Experiment gives VSe2 (1T, P-3m1) at ambient pressure a = 3.354, c = 6.097 Å (single crystal, 300 K, synchrotron X-ray diffraction). At the rVV10 level, 1T-VSe2 (space group P-3m1) (at 1 GPa) shows a lattice parameter along the a axis of 3.398 angstrom, a c-axis length of 6.087 angstrom, a mass density of 5.699 g cm⁻³, a mean distance to the closest neighbouring atom of 2.512 angstrom, a shortest V nearest-neighbour distance of 2.512 angstrom and a maximum distance from V to its first-shell neighbors of 2.512 angstrom.

According to r2SCAN meta-GGA, calcium lanthanum rhodium oxide (CaLa$_{2}$RhO$_{6}$) (space group R$\bar{3}$) has a lattice parameter along the a axis of 5.895 angstrom, a c-axis length of 13.57 angstrom, a mass density of 6.302 g cm⁻³, a mean distance to the closest neighbouring atom of 2.099 angstrom, a shortest Rh nearest-neighbour distance of 1.996 angstrom and a maximum distance from Rh to its first-shell neighbors of 1.996 angstrom.

According to DFT (PBEsol), FeCo$_{2}$Pt$_{4}$Ni intermetallic (space group P2/m) (under biaxial strain of -0.5% in the (100) plane) has a lattice parameter along the a axis of 4.543 angstrom, a cell parameter along the b axis of 2.658 angstrom, a c-axis length of 8.758 angstrom, a mass density of 16.23 g cm⁻³, a mean distance to the closest neighbouring atom of 2.618 angstrom and a shortest Ni nearest-neighbour distance of 2.625 angstrom.

When O2Sn (tetragonal, P42/mnm) is measured, the density is 7 g/cm³. According to r2SCAN meta-GGA, pyrite-type O$_{2}$Sn has a lattice parameter along the a axis of 5.109 angstrom, a mass density of 7.506 g cm⁻³ and a mean distance to the closest neighbouring atom of 2.087 angstrom.

In experiments on Bi2O2S (Pnnm), a = 3.874 Å (X-ray diffraction, on the paper's own axes). At the HSE06 hybrid DFT level, Bi$_{2}$O$_{2}$S (space group Pnnm) (under biaxial strain of +0.5% in the (100) plane) shows a lattice parameter along the a axis of 3.889 angstrom, a cell parameter along the b axis of 11.98 angstrom, a c-axis length of 3.855 angstrom, a mass density of 8.910 g cm⁻³, a mean distance to the closest neighbouring atom of 2.360 angstrom and a shortest O nearest-neighbour distance of 2.201 angstrom.

According to r2SCAN meta-GGA, Co$_{5}$Pd$_{2}$Ni$_{5}$ intermetallic (space group C2/m) has a lattice parameter along the a axis of 10.52 angstrom, a cell parameter along the b axis of 3.635 angstrom, a c-axis length of 8.004 angstrom, a mass density of 9.682 g cm⁻³, a mean distance to the closest neighbouring atom of 2.436 angstrom and a conventional-cell β of 116.2 degrees.

According to r2SCAN meta-GGA, hafnium tantalum niobium boride (HfTaNb$_{4}$B$_{8}$) (space group C2/m) has a lattice parameter along the a axis of 4.581 angstrom, a cell parameter along the b axis of 14.11 angstrom, a c-axis length of 4.582 angstrom, a mass density of 9.180 g cm⁻³, a mean distance to the closest neighbouring atom of 2.080 angstrom and a conventional-cell β of 93.20 degrees.

Experimentally, C10H8 (P21/c) has a = 5.708, b = 9.068, c = 14.421 Å (single crystal, 173 K, single-crystal X-ray diffraction, on the paper's own axes). At the HSE06+D3 level, naphthalene (C$_{10}$H$_{8}$) (pressure: 0.5 GPa) shows a lattice parameter along the a axis of 7.741 angstrom, a cell parameter along the b axis of 5.855 angstrom, a c-axis length of 7.982 angstrom, a mass density of 1.293 g cm⁻³, a mean distance to the closest neighbouring atom of 1.119 angstrom and a shortest H nearest-neighbour distance of 1.082 angstrom.

At the r2SCAN meta-GGA level, Sc$_{2}$Rh$_{4}$ZnSn intermetallic (space group R$\bar{3}$m) shows a lattice parameter along the a axis of 4.444 angstrom, a c-axis length of 21.80 angstrom, a mass density of 9.159 g cm⁻³ and a mean distance to the closest neighbouring atom of 2.672 angstrom.

At the DFT (PBEsol) level, ScAu$_{2}$Zn intermetallic (space group Fm$\bar{3}$m) shows a lattice parameter along the a axis of 6.477 angstrom, a mass density of 12.33 g cm⁻³ and a mean distance to the closest neighbouring atom of 2.804 angstrom.

According to rVV10, MoVSeTe3 (space group P3m1) has a lattice parameter along the a axis of 3.560 angstrom, a c-axis length of 27.50 angstrom, a mass density of 6.698 g cm⁻³ and a mean distance to the closest neighbouring atom of 2.683 angstrom.

At the r2SCAN meta-GGA level, zirconium ruthenium aluminum carbide (Zr$_{4}$RuAlC$_{2}$) (space group P$\bar{6}$m2) shows a lattice parameter along the a axis of 3.282 angstrom, a c-axis length of 14.13 angstrom, a mass density of 6.510 g cm⁻³, a mean distance to the closest neighbouring atom of 2.452 angstrom, a shortest Ru nearest-neighbour distance of 2.791 angstrom and a maximum distance from Ru to its first-shell neighbors of 2.791 angstrom.

According to r2SCAN meta-GGA, yttrium nickel germanide (Y$_{3}$Ni$_{4}$Ge$_{4}$) (space group Immm) has a lattice parameter along the a axis of 4.071 angstrom, a cell parameter along the b axis of 6.685 angstrom, a c-axis length of 13.46 angstrom, a mass density of 7.178 g cm⁻³ and a mean distance to the closest neighbouring atom of 2.596 angstrom.

At the DFT (PBEsol) level, Ti2MoWAg6Al6 (space group Fmmm) (-1.2% uniaxial strain along [010]) shows a lattice parameter along the a axis of 7.978 angstrom, a cell parameter along the b axis of 8.113 angstrom, a c-axis length of 15.67 angstrom, a mass density of 7.760 g cm⁻³, a mean distance to the closest neighbouring atom of 2.750 angstrom and a shortest Al nearest-neighbour distance of 2.711 angstrom.

At the DFT (PBEsol) level, gold tin antimonide (AuSnSb) (space group P3m1) shows a lattice parameter along the a axis of 4.110 angstrom, a c-axis length of 4.994 angstrom, a mass density of 9.944 g cm⁻³ and a mean distance to the closest neighbouring atom of 2.770 angstrom.

According to HSE06 hybrid DFT, rubidium magnesium antimonide (RbMgSb) (space group P4/nmm) has a lattice parameter along the a axis of 4.884 angstrom, a c-axis length of 8.594 angstrom, a mass density of 3.750 g cm⁻³ and a mean distance to the closest neighbouring atom of 3.195 angstrom.

At the r2SCAN meta-GGA level, Hf5Zr3N8 (space group P2/m) (-0.75% biaxial strain in the (001) plane) shows a lattice parameter along the a axis of 5.532 angstrom, a cell parameter along the b axis of 3.182 angstrom, a c-axis length of 10.71 angstrom, a mass density of 11.43 g cm⁻³, a mean distance to the closest neighbouring atom of 2.242 angstrom and a shortest Hf nearest-neighbour distance of 2.225 angstrom.

According to r2SCAN meta-GGA, As$_{4}$GaIn$_{5}$P$_{2}$ (space group P4mm) has a lattice parameter along the a axis of 3.951 angstrom, a c-axis length of 16.68 angstrom, a mass density of 6.411 g cm⁻³ and a mean distance to the closest neighbouring atom of 2.703 angstrom.

In experiments on NiPS3 (monoclinic layered, C2/m), a = 5.815, b = 10.087, c = 6.627 Å (powder XRD, on the paper's own axes). At the r²SCAN+rVV10 level, NiPS3 (space group C2/m) (+3% uniaxial strain along [100]) shows a lattice parameter along the a axis of 5.973 angstrom, a cell parameter along the b axis of 9.977 angstrom, a c-axis length of 6.623 angstrom, a mass density of 3.284 g cm⁻³, a mean distance to the closest neighbouring atom of 2.116 angstrom and a shortest Ni nearest-neighbour distance of 2.439 angstrom.

When Li2TiF6 (trirutile, P42/mnm) at ambient pressure is measured, a = 4.63 Å. At the DFT (PBEsol) level, Li2TiF6 (space group P42/mnm) (at 6 GPa) shows a lattice parameter along the a axis of 4.505 angstrom, a c-axis length of 8.642 angstrom, a mass density of 3.328 g cm⁻³, a mean distance to the closest neighbouring atom of 1.877 angstrom, a shortest F nearest-neighbour distance of 1.862 angstrom and a maximum distance from F to its first-shell neighbors of 1.990 angstrom.

According to r2SCAN meta-GGA, Ga2Al2N3P (space group R3m) (-1% biaxial strain in the (0001) plane) has a lattice parameter along the a axis of 3.249 angstrom, a c-axis length of 33.18 angstrom, a mass density of 4.376 g cm⁻³, a mean distance to the closest neighbouring atom of 1.973 angstrom, a shortest N nearest-neighbour distance of 1.891 angstrom and a maximum distance from N to its first-shell neighbors of 1.981 angstrom.

According to HSE06 hybrid DFT, Cd2Zn2SeTe3 (space group Fmm2) (Fmm2 order) has a lattice parameter along the a axis of 8.780 angstrom, a cell parameter along the b axis of 8.822 angstrom, a c-axis length of 12.57 angstrom, a mass density of 5.577 g cm⁻³ and a mean distance to the closest neighbouring atom of 2.613 angstrom.

According to r2SCAN meta-GGA, Ca4Mn3Zn (space group Pmm2) has a lattice parameter along the a axis of 4.074 angstrom, a cell parameter along the b axis of 4.601 angstrom, a c-axis length of 11.82 angstrom, a mass density of 2.926 g cm⁻³, a mean distance to the closest neighbouring atom of 2.951 angstrom and a shortest Zn nearest-neighbour distance of 2.666 angstrom.

At the r2SCAN meta-GGA level, Ba$_{6}$NiAu intermetallic (space group P$\bar{3}$1c) shows a lattice parameter along the a axis of 7.894 angstrom, a c-axis length of 15.12 angstrom, a mass density of 4.393 g cm⁻³, a mean distance to the closest neighbouring atom of 3.139 angstrom, a shortest Ni nearest-neighbour distance of 3.118 angstrom and a maximum distance from Ni to its first-shell neighbors of 3.118 angstrom.

At the DFT (PBEsol) level, PdGeF6 (space group R-3m) (remark: doubtful) shows a lattice parameter along the a axis of 8.493 angstrom and an average distance from the Ge site to its 12 nearest neighbors of 2.800 angstrom.

According to r2SCAN meta-GGA, PbAg2SnS4 (space group I222) (started as I222 (form 1)) has a lattice parameter along the a axis of 6.902 angstrom, a cell parameter along the b axis of 7.304 angstrom, a c-axis length of 7.601 angstrom, a mass density of 5.805 g cm⁻³, a mean distance to the closest neighbouring atom of 2.507 angstrom and a shortest interatomic distance involving Pb of 3.084 angstrom.

According to r2SCAN meta-GGA, ordered Sn$_{0.5625}$Si$_{0.4375}$ (space group P3m1) has a lattice parameter along the a axis of 4.275 angstrom, a c-axis length of 28.39 angstrom, a mass density of 4.675 g cm⁻³, a mean distance to the closest neighbouring atom of 2.582 angstrom, a shortest Sn nearest-neighbour distance of 2.580 angstrom and a maximum distance from Sn to its first-shell neighbors of 2.829 angstrom.

At the r2SCAN meta-GGA level, ordered Ga$_{0.75}$Al$_{0.125}$In$_{0.125}$As$_{0.875}$Sb$_{0.125}$ (space group Cm) shows a lattice parameter along the a axis of 13.42 angstrom, a cell parameter along the b axis of 8.157 angstrom, a c-axis length of 7.059 angstrom, a mass density of 5.185 g cm⁻³, a mean distance to the closest neighbouring atom of 2.478 angstrom and a conventional-cell β of 90.02 degrees.

At the HSE06+D3 level, ClHSTi (space group R3m) shows a lattice parameter along the a axis of 3.240 angstrom, a c-axis length of 19.26 angstrom, a mass density of 3.312 g cm⁻³ and a mean distance to the closest neighbouring atom of 2.168 angstrom.

At the r2SCAN meta-GGA level, titanium nickel silicide (TiNi$_{2}$Si$_{3}$) (space group R3m) (pressure: 1.5 GPa) shows a lattice parameter along the a axis of 3.823 angstrom, a c-axis length of 19.21 angstrom, a mass density of 5.112 g cm⁻³, a mean distance to the closest neighbouring atom of 2.336 angstrom, a shortest Si nearest-neighbour distance of 2.309 angstrom and a maximum distance from Si to its first-shell neighbors of 2.743 angstrom.

According to HSE06 hybrid DFT, Cd2Hg2ZnSe5 (space group I-4m2) (-1% uniaxial strain along [001]) has a lattice parameter along the a axis of 4.298 angstrom, a c-axis length of 30.24 angstrom, a mass density of 6.459 g cm⁻³, a mean distance to the closest neighbouring atom of 2.613 angstrom, a shortest Zn nearest-neighbour distance of 2.509 angstrom and a maximum distance from Zn to its first-shell neighbors of 2.509 angstrom.

According to r2SCAN meta-GGA, TiAlO3 (space group Pnma) (-1.5% uniaxial strain along [010]) has a lattice parameter along the a axis of 5.223 angstrom, a cell parameter along the b axis of 6.994 angstrom, a c-axis length of 4.867 angstrom, a mass density of 4.589 g cm⁻³, a mean distance to the closest neighbouring atom of 1.911 angstrom and a shortest Ti nearest-neighbour distance of 2.042 angstrom.